Calculated properties

Compound  Symmetry  Case  Functional  Atomic volume [Å³/atom]  measured
rutile HfO2  P42/mnm  -  PBEsol  12.3  HfO2 (P21/c): volume = 11.53 Å³/atom (diffraction)
trigonal ordered Mg0.5Zn0.5O  P3m1  pressurized to 5 GPa  PBE  11.9  -
rhombohedral Ni2CuTeO6  R3  -  MACE-MPA-0 (machine-learned potential)  10.8  -
rock-salt BaTe  -  -  PBE  44.1  volume = 42.62 Å³/atom (diffraction)